At the vdW-DF-cx level, BiFeO3 [R-3c, #167] (remark: doubtful) shows an average volume per atom of 11.4 Å³/atom. Experiment gives BiFeO3 (R3c) a volume of 12.40 Å³/atom (10 K, diffraction).

At the PET-MAD-S 1.6 (machine-learned potential) level, Be4HgS5 [R3m, #160] shows a Hill-averaged shear modulus G_H of 49.33 GPa, a VRH Young's modulus of 123.4 GPa, an elastic constant C11 of 145.1 GPa, an elastic constant C12 of 44.11 GPa, an elastic constant C13 of 42.99 GPa and an elastic constant C33 of 200.8 GPa.

According to DFT (PBEsol), Cd3ZnS2Te2 [R3m, #160] has an enthalpy of formation of -0.49 eV/atom.

According to SG4, InAl2N3 [P-3m1, #164] (uniaxial [11-20] strain of +1.6%) has a computed smallest valence-to-conduction band gap at the same k-point of 2.771 eV.

According to DFT (PBEsol), LuZrF6 [Fm-3m, #225] has a frequency of the lowest Γ-point optical mode (negative values denote imaginary frequencies) of 56.47 cm⁻¹.

At the WC level, InGaPAs [Pmm2, #25] (fixed InAlPAs cell) shows a computed band gap E_g of 0.18 eV.

At the DFT (r2SCAN) level, CaSc2SnO6 [R3] shows a hole effective mass (harmonic mean over directions) of 2.681 mₑ, a Hill-averaged shear modulus G_H of 74.78 GPa, a VRH Young's modulus of 194.6 GPa, an elastic constant C11 of 289.0 GPa and an elastic constant C12 of 138.1 GPa.

At the MACE-MPA-0 (machine-learned potential) level, AlB2 [P6/mmm, #191] (uniaxial [11-20] strain of -1.2%) shows an average volume per atom of 8.4 Å³/atom.

At the DFT (PBEsol) level, CuPt-ordered Ga0.5Al0.5As shows an average volume per atom of 22.8 Å³/atom.

At the hybrid DFT (HSE06) level, InGa2AsSb2 [P3m1] (-3.6% biaxial strain in the (0001) plane) shows a computed band gap E_g of 0.00 eV.

According to SCAN, ordered In0.5Ga0.5Br3 [C2, #5] (remark: doubtful: it includes the strain energy of another functional's geometry) has an enthalpy of formation of -1.04 eV/atom.

At the SG4 level, Ti4WV3C4 [R3m] shows an enthalpy of formation of -0.51 eV/atom.